Calculated properties

Formula	Space group	Case	lab value	Method	Remark	Result
PtPdNi$_2$	R3m, #160	-	-	r²SCAN	-	volume 13.2 Å³/atom
BaWN$_3$	C2/m, #12	-	-	r2SCAN0	-	computed widest gap near the Fermi level 3.068 eV; computed gap between filled and empty levels 3.068 eV
(100) CaNi$_2$SiAs surface	I4mm, #107	t$_{film}$ = 7.9 Å	-	HSE06	-	computed band gap 0.00 eV
defect chalcopyrite HgAl$_2$S$_4$	-	-	-	HSE06	-	computed widest gap near the Fermi level 3.132 eV; computed gap between filled and empty levels 3.132 eV
Co$_2$NiAl$_4$	R3m, #160	-	-	GGA-PBEsol	-	net magnetic moment 0.16 μB/atom
V3Cr2	I4/mmm	-	-	GGA-PBEsol	-	formation energy -0.07 eV/atom
6H-BaFeO$_3$	-	$\mathrm{Sc_{Ba}}$ (site 2 of 2), 1 in every 6 substituted	-	GGA-PBEsol	doubtful: the result may have an error that comes from the set-up or the analysis	mean distance from the doped site to its 12 nearest neighbours 2.692 Å
Fe13Ga9	C2/m	neutral Fe vacancy (site 4 of 6), 44-atom cell	-	GGA-PBEsol	-	density of states within about 0.4 eV of the Fermi level 0.814 states/eV per atom; spin polarisation near the Fermi level -41.33 %; net spin moment of the cell 48.73 μB; largest spin moment on one atom 2.284 μB
CoNi2Cu	R-3m	(11-20) surface, 3.7 Å film	-	r²SCAN	-	net magnetic moment 0.90 μB/atom
ordered TlBr$_{0.8}$I$_{0.2}$	I4/mmm, #139	-	TlBr0.8I0.2 (phase not stated): refractive index 2.468 (at 589 nm)	GGA-PBEsol	-	mean electronic relative permittivity 5.734; long-wavelength refractive index (mean over directions) 2.394
CaPb$_2$Te$_3$	Immm, #71	-	-	HSE06	-	computed band gap 1.62 eV
LaCrCl$_5$F	I4mm, #107	-	-	PBEsol+U	-	net magnetic moment 0.38 μB/atom
LaCrS3	Pnma	(010) surface, 7.5 Å film	-	AM05	-	work function 4.83 eV
TiMn$_2$S$_6$	-	$\mathrm{V_{S}}^{×}$ (next to 2 Mn and 1 Ti) in a sheet, supercell of 27 atoms	-	r²SCAN	doubtful	ionization energy 5.46 eV
(10-11) Ru$_4$Rh surface	P-3m1, #164	t$_{film}$ = 9.3 Å	-	HISS	-	computed band gap 0.00 eV
thortveitite (Sc2Si2O7)	C2/m	Cu substituting for Si, 25% Cu	-	HSE06	-	computed widest gap near the Fermi level 3.326 eV; computed gap between filled and empty levels 1.442 eV; net spin moment of the cell 2.996 μB; largest spin moment on one atom 1.133 μB
ZrMo4	-	(100) film, about 7 Å thick ({210} on the underlying cubic axes), with Cr for the outermost Mo	-	HSE12s+SOC	doubtful	density of states within about 0.2 eV of the Fermi level 0.756 states/eV per atom
ordered Al$_{0.5}$In$_{0.5}$GaO$_3$	P3$_1$, #144	-	-	HSEsol	-	onset of strong absorption (10 per μm) 5.129 eV; reflectance at 589 nm 6.793 %; refractive index at 589 nm 1.705; extinction coefficient at 589 nm 0.000; refractive index at 193 nm 1.895; extinction coefficient at 193 nm 0.405
Hf3O	P6322	(11-20) surface, 13.8 Å film	-	r²SCAN	-	mean distance to the nearest neighbour 2.225 Å; distance between the film's outermost nuclei 12.60 Å; shortest distance between two atoms 2.115 Å
Al$_6$P$_2$As$_3$Sb	P3m1, #156	$\mathrm{Se_{As}}$ (site 3 of 3), 1 in every 12 substituted	-	HSE06	-	substitution energy 0.74 eV
Sb$_4$O$_5$Br$_2$	P2$_1$/c, #14	$\mathrm{V_{Sb}}^{×}$ (3-fold site), supercell of 44 atoms	undoped Sb4O5Br2 (P21/c): band gap 3.4 eV (powder, UV-vis absorption edge)	r2SCAN+D3(BJ)	-	computed widest gap near the Fermi level 1.417 eV; computed gap between filled and empty levels 0.322 eV
ordered Mg$_{0.125}$Zn$_{0.875}$S$_{0.625}$Te$_{0.375}$	Cm, #8	-	-	LDA	-	computed widest gap near the Fermi level 0.780 eV; computed gap between filled and empty levels 0.780 eV
ordered Mg$_{0.125}$Cd$_{0.875}$S$_{0.125}$Se$_{0.875}$	P3m1, #156	$\mathrm{S_{Se}}^{×}$ (site 6 of 7), supercell of 48 atoms	-	HSE06	-	mean outward shift of the defect site's first shell of neighbours -0.088 Å; largest shift of a host atom 0.098 Å
(10-11) Ti$_2$Se$_3$ surface	R-3c, #167	t$_{film}$ = 5.2 Å	-	HSE06	-	ionization energy 5.15 eV
SrSeO3	Pnma	-	SrSeO3 (P21/m): volume 15.29 Å³/atom (295 K, diffraction)	HSE06	-	volume 15.5 Å³/atom
Ge$_4$Si$_9$C	Cm, #8	-	-	GGA-PBEsol	-	lattice constant a 16.42 Å; lattice constant b 3.774 Å; lattice constant c 9.272 Å
Cu3Nb2O8	P-1	-	ordered moment 0.69 μB (triclinic, polar helicoidal magnetic phase, powder, for Cu, 1.6 K)	vdW-DF-C09	not the ground state	largest spin moment on one atom 0.003 μB
sodium hexachloropalladate(IV)	R-3, #148	2D sheet, 3L	-	HSE06+D3	-	electron affinity 5.75 eV
ordered CaAuP$_{0.5}$Sb$_{0.5}$	P3m1, #156	$\mathrm{Bi_{Sb}}$, 1 in every 9 substituted	-	vdW-DF-C09	doubtful: it includes the strain energy of another functional's geometry	substitution energy 0.62 eV
FeRuSrGe2	I-4m2	neutral V_Ru, 25-atom supercell, elemental reference states	-	GGA-PBEsol	-	formation energy 0.83 eV
(010) Ir$_3$B$_2$ surface	Fdd2, #43	t$_{film}$ = 6.0 Å	-	GGA-PBEsol	-	surface energy 3.06 J/m2
Zr2Ti2CN3	R3m	(11-20) surface, 7.8 Å film	-	MGGAC	-	computed band gap 0.00 eV